| compound | space group | experiment | functional | result |
|---|---|---|---|---|
| rock-salt BaS | Fm-3m | - | DFT-PBE | polycrystalline shear modulus in the Voigt-Reuss-Hill approximation 24.42 GPa; polycrystalline Young's modulus (Hill) 61.33 GPa; single-crystal elastic constant C11 90.17 GPa; single-crystal elastic constant C12 17.71 GPa; single-crystal elastic constant C44 18.66 GPa |
| zinc-blende BeSe | F-43m | - | DFT-PBEsol | polycrystalline shear modulus in the Voigt-Reuss-Hill approximation 53.60 GPa; polycrystalline Young's modulus (Hill) 131.3 GPa; single-crystal elastic constant C11 130.7 GPa; single-crystal elastic constant C12 53.73 GPa; single-crystal elastic constant C44 66.93 GPa; maximum phonon frequency at Γ (simulation cell) 610.1 cm^-1 |
| Al2OsRu | P4/mmm | - | PET-OMAD-S (machine-learned potential) | polycrystalline shear modulus in the Voigt-Reuss-Hill approximation 104.6 GPa; polycrystalline Young's modulus (Hill) 270.9 GPa; maximum phonon frequency at Γ (simulation cell) 369.0 cm^-1; OsAl–RuAl mixing energy (Pm-3m endmembers as reference) 1.255 meV per atom; ν_VRH 0.295; polycrystalline P-wave velocity 5.775 km/s |
| TeZn | R3m | TeZn (F-43m): shear modulus 23.5 GPa, Young's modulus 61.1 GPa, Poisson's ratio 0.3 (isotropic average of measured elastic constants), longitudinal speed of sound 3.8 km/s (298 K) | DFT-PBEsol | polycrystalline shear modulus in the Voigt-Reuss-Hill approximation 24.43 GPa; polycrystalline Young's modulus (Hill) 63.18 GPa; energy difference ΔE with respect to the wurtzite phase -4.70 meV per atom; ν_VRH 0.293; polycrystalline P-wave velocity 3.816 km/s; transverse sound velocity v_t of the polycrystalline aggregate 2.064 km/s |